NiAs-type AlP, -0.75% biaxial strain in the (11-20) plane; PET-OMAD-S (machine-learned potential); volume per atom: 15.8 Å^3/atom
Ga6AsP5 (space group R3, No. 146); r2SCAN; volume per atom: 20.6 Å^3/atom
Ag3Pt (space group Pm-3m, No. 221), at 8 GPa; r2SCAN; volume per atom: 15.8 Å^3/atom
D019 Ir3W, -0.8% biaxial strain in the (11-20) plane; PBEsol; volume per atom: 14.2 Å^3/atom; vs lab value: unstrained Ir3W (P63/mmc): volume 14.35 Å³/atom (diffraction)
SnTi4SiC2 (space group P-6m2, No. 187); MACE-MPA-0 (machine-learned potential); volume per atom: 13.9 Å^3/atom
CoPt12Re3 (space group P4/mmm, No. 123); PET-OMat-S (machine-learned potential); volume per atom: 15.3 Å^3/atom
CO2 (space group R-3m, No. 166), at 1 GPa; r2SCAN+D3(BJ); volume per atom: 12.7 Å^3/atom; vs lab value: CO2 (Pa-3) at ambient pressure: volume 14.82 Å³/atom (150 K, diffraction)
InZnAgTe3 (space group Cm, No. 8); LDA; volume per atom: 30.3 Å^3/atom